Calculated properties

Task: estimate the hybrid DFT (HSE06) result for antifluorite dimagnesium silicide (uniaxial [001] strain of +2.4%) (remark: without LO-TO splitting).
Answer: top optical phonon 274 cm-1
Experimentally, unstrained Mg2Si (Fm-3m) has a highest zone-centre phonon of 267 cm⁻¹ (at 300 K).

Task: estimate the rVV10 result for HfMoS2Te2 (P3m1, #156) (remark: without LO-TO splitting).
Answer: top optical phonon 356 cm-1

Q: What does DFT (r2SCAN) give for ordered In0.5Ga0.5P0.5As0.5 (R3m, #160) (ε_biax = -4.5% in the (0001) plane, all other strains zero) (remark: without LO-TO splitting)?
A: The top optical phonon is 395 cm-1.

Task: estimate the PET-OMAD-S+D3(BJ) (machine-learned potential) result for ordered Hg0.6Zn0.4Te (I-4m2, #119) (uniaxial [001] strain of -1.2%) (remark: without LO-TO splitting).
Answer: top optical phonon 189 cm-1

Task: estimate the HISS result for TiPtHg (P4/nmm) (+3.6% shear strain between [100] and [001]) (remark: without LO-TO splitting).
Answer: top optical phonon 274 cm-1

Task: estimate the DFT (r2SCAN) result for CoAuCu (P3m1, #156) ((11-20) plane strained biaxially by +2%) (remark: without LO-TO splitting).
Answer: top optical phonon 222 cm-1

Task: estimate the DFT (r2SCAN) result for Cd2AsBr (I-42d, #122) (remark: without LO-TO splitting).
Answer: top optical phonon 246 cm-1

Task: estimate the rVV10 result for NbPt2S3Se3 (P3m1) (remark: without LO-TO splitting).
Answer: top optical phonon 314 cm-1

Task: estimate the CHGNet 0.3.0 (machine-learned potential) result for Ca2MnO3 (Immm, #71) (remark: without LO-TO splitting).
Answer: top optical phonon 593 cm-1

Task: estimate the rev-vdW-DF2 result for HfGe2 (Cmcm) (remark: without LO-TO splitting).
Answer: top optical phonon 215 cm-1

Task: estimate the PET-OMAD-S+D3(BJ) (machine-learned potential) result for Ba2SrCl6 (P-62m, #189) (remark: without LO-TO splitting).
Answer: top optical phonon 238 cm-1

Task: estimate the DFT (r2SCAN) result for La5Nb2O12 (C2/m, #12) (remark: without LO-TO splitting).
Answer: top optical phonon 709 cm-1

Q: What does HISS give for RuPt (P4/mmm) (remark: without LO-TO splitting)?
A: The top optical phonon is 220 cm-1.

Q: What does PET-OMat-S (machine-learned potential) give for ordered Ga0.6Al0.4As0.2Sb0.8 (Imm2, #44) (uniaxial [010] strain of -1.5%) (remark: without LO-TO splitting)?
A: The top optical phonon is 336 cm-1.

Q: What does PET-OMat-S (machine-learned potential) give for V2B3 (Cmcm, #63) (uniaxial [100] strain of +3%) (remark: without LO-TO splitting)?
A: The top optical phonon is 928 cm-1.

Task: estimate the DFT (r2SCAN) result for CaMo2O4 (I41/amd, #141) (remark: without LO-TO splitting).
Answer: top optical phonon 598 cm-1

Q: What does DFT (r2SCAN) give for CdHg2Zn2Se5 (I-4m2) (+1% biaxial strain in the (001) plane) (remark: without LO-TO splitting)?
A: The top optical phonon is 210 cm-1.

Task: estimate the DFT-PBEsol result for Sb4O4TeS (Cmmm, #65) (remark: without LO-TO splitting).
Answer: top optical phonon 429 cm-1

Task: estimate the DFT-PBEsol result for MgZnTe2 (Pmc21) (+2.4% biaxial strain in the (100) plane) (remark: without LO-TO splitting).
Answer: top optical phonon 249 cm-1

Q: What does DFT (r2SCAN) give for PdAu2Zn2 (R-3m) (-0.5% biaxial strain in the (0001) plane) (remark: without LO-TO splitting)?
A: The top optical phonon is 184 cm-1.

Task: estimate the DFT-PBEsol result for ordered Mg0.75Zn0.25O (P-6m2, #187) (uniaxial [11-20] strain of +1%) (remark: without LO-TO splitting).
Answer: top optical phonon 574 cm-1

Q: What does vdW-DF2 give for LiTlS (P4/nmm, #129) (remark: without LO-TO splitting)?
A: The top optical phonon is 380 cm-1.

Task: estimate the DFT-PBEsol result for AlBP2 (R3m, #160) (remark: without LO-TO splitting).
Answer: top optical phonon 707 cm-1

Q: What does DFT-PBEsol give for Be3ZnS3Se (P3m1, #156) (remark: without LO-TO splitting)?
A: The top optical phonon is 629 cm-1.